Computed values

DFT (PBEsol) gives the (010) surface of Cs2PdAuO4 (Amm2) (7.8 Å film) a surface energy of 0.2 J/m². PET-OMat-S (machine-learned potential) gives ZrNbCAs (P$\bar{3}$m1, no. 164) (remark: without LO-TO splitting) a highest zone-center phonon of 566 cm⁻¹. rVV10 gives an Ir$_{\mathrm{Ti}}$ center in 1T-TiSe$_2$ (1 in 9) a density of states within about 0.4 eV of the Fermi level of 0.291 states/eV per atom. HSE06 hybrid DFT predicts that Cr substituting for Cu in Cu2O (Pn-3m) (1 in 16) has a calculated widest gap near the Fermi level of 0.985 eV, a calculated gap between filled and empty levels of 0.985 eV, a net spin moment of the cell of 5 μB and a largest spin moment on one atom of 3.956 μB. In experiments on undoped Cu2O (Pn-3m), the band gap is 2.2 eV (direct). HSE06 hybrid DFT gives Gd$_3$CuO$_6$(110) surface (P$\bar{1}$, no. 2) (8.8 Å film) a largest spin moment on one atom of 6.919 μB. r²SCAN+SOC predicts that Ta$_3$Sn (P4/mmm, no. 123) has a density of states within about 0.4 eV of the Fermi level of 0.653 states/eV per atom. PET-MAD-S 1.6 (machine-learned potential) gives Zr$_2$TiAl$_3$ (P6$_3$/mmc, no. 194) a volume of 18 Å³ per atom. r2SCAN meta-GGA predicts that Cl substituting for O (site 4 of 6) in Ca2LaRuO6 (Pc) (1 in 24) (remark: not the ground state) has a lattice constant a of 5.621 Å, a lattice constant b of 5.937 Å, a lattice constant c of 9.907 Å, a mean distance from the doped site to its nearest neighbour of 2.345 Å and a change in volume per atom of 2.614 %. HSE06 hybrid DFT predicts that a C$_{\mathrm{N}}$ center (next to 4 Ti and 2 W) in Ti$_2$W$_2$N$_3$ (I4/mmm, no. 139) (1 in 15) has a substitution energy of 1.1 eV. sX-LDA predicts that CsHgFCl$_2$(010) surface (P2$_1$/m, no. 11) (9.0 Å film) (remark: doubtful: the cells may differ in a second way, such as a distortion that only some of them made, so their differences needn't come from the stated change) has a calculated smallest direct gap of 3.960 eV. r²SCAN+SOC gives NbVMoSi (Ama2, no. 40) a volume of 15 Å³ per atom. HISS predicts that β-NaFeO2-type MgSnN$_2$ has a calculated band gap of 3.1 eV. Experiment gives MgSnN2 (alloy, Fm-3m) a band gap of 2.3 eV. DFT (PBEsol) gives NiAgSe$_3$ (C2/m, no. 12) (remark: without LO-TO splitting) a highest zone-center phonon of 250 cm⁻¹. GAM gives KCuO$_2$(100) surface (Cmcm, no. 63) (8.9 Å film) an electron affinity of 3.2 eV. r2SCAN meta-GGA gives PbBiVO5 (P-1) a lattice constant a of 5.776 Å, a lattice constant b of 7.151 Å and a lattice constant c of 7.211 Å. In the lab, PbBiVO5 (P-1) shows a = 5.609, b = 7.111, c = 7.298 Å (298 K, X-ray and neutron diffraction, on the paper's own axes). r2SCAN meta-GGA gives a Si$_{\mathrm{As}}$ center in Ba$_2$Ag$_2$AsSb (P$\bar{6}$m2, no. 187) (1 in 4) a lattice constant a of 4.727 Å, a lattice constant c of 9.309 Å, a mean distance from the doped site to its 3 nearest neighbours of 2.590 Å and a change in volume per atom of 0.514 %. PET-OMat-S (machine-learned potential) gives Zr$_5$Ti$_3$Pd$_2$Au$_2$ (Imm2, no. 44) a transverse speed of sound in a polycrystal of 1.924 km/s and an elastic Debye temperature of 240.8 K. DFT (PBEsol) predicts that CoNiCu$_3$(11$\bar{2}$0) surface (R3m, no. 160) (6.2 Å film) has a calculated band gap of 0.0 eV. HSE06 hybrid DFT gives Zr$_2$AuAg (P4mm, no. 99) a density of states within about 0.4 eV of the Fermi level of 0.433 states/eV per atom. DFT (PBEsol) gives a Li$_{\mathrm{Ni}}^{0}$ center in Li$_3$SbNi$_2$O$_6$ (C2/m, no. 12) (36-atom cell, from the pure elements) a formation energy of -2.5 eV. rev-vdW-DF2 gives Pb substituting for Ag in Ag3TaSSe3 (R3m) (1 in 12) a net spin moment of the cell of 0.998 μB and a largest spin moment on one atom of 0.219 μB. PET-MAD-S 1.6 (machine-learned potential) gives Ge$_5$Si(010) surface (P2$_1$/m, no. 11) (8.0 Å film, hydrogen-capped) a surface energy relative to the bulk and H2 molecules of 0.393 J/m². DFT-LDA predicts that Rb$_2$MgFeH$_6$(11$\bar{2}$0) surface (P$\bar{3}$m1, no. 164) (11.9 Å film) has an ionization energy of 2.7 eV. r²SCAN+rVV10 predicts that Cd substituting for Ta (site 2 of 2) in SrTa4O11 (P6322) (1 in 8) has a substitution energy of 12.0 eV.